Computed values

* magnesium cadmium zinc selenide Mg3CdZn2Se6 (#156): PBEsol lowest optical phonon at the zone centre (negative if imaginary) 26.54 cm⁻¹
* Pt (P63/mmc): LDA volume 14.8 Å³/atom; vs lab value: Pt (Fm-3m): volume = 15.09 Å³/atom (diffraction)
* LiBSiS4 (#82): LDA volume 17.5 Å³/atom
* yttrium gallium aluminum nitride YGa2AlN4 (#25): PBEsol energy of formation -0.93 eV/atom
* GaVO4 (I41/amd), on the lattice of ScVO4: evGW@r²SCAN theoretical smallest direct gap 4.784 eV
* Ga5InNPSb4 (#25): HSE06 (remark: doubtful: the cell and its end members may not have kept one structure) energy of mixing from In6NPSb4 and Ga6NPSb4 in the Pmm2 structure -36.59 meV/atom
* KTe (dipotassium ditelluride) (#55), -1.6% isotropic strain within the (001) plane: r²SCAN volume 35.2 Å³/atom; vs lab value: unstrained KTe (P63/mmc): volume = 42.70 Å³/atom (diffraction)
* In6Sb3Te2Se (C2/m): MACE-MPA-0 (machine-learned potential) volume 28.8 Å³/atom
* In2Ga3AsBi4 (#160): PBEsol elastic constant C44 16.69 GPa, Poisson's ratio (Hill average) 0.316, longitudinal speed of sound in a polycrystal 3.074 km/s, transverse speed of sound in a polycrystal 1.595 km/s, elastic Debye temperature 167.1 K
* scandium sodium telluride ScNaTe2 (#113), lattice fixed to that of ScAgTe2: AM05 lowest optical phonon at the zone centre (negative if imaginary) -74.07 cm⁻¹
* Ti3Au2Ga (P4/mmm): PBEsol bulk modulus 149 GPa
* yttrium tin selenide Y2SnSe (#166): PBEsol phonon-limited resistivity at 300 K 51.8 μΩ cm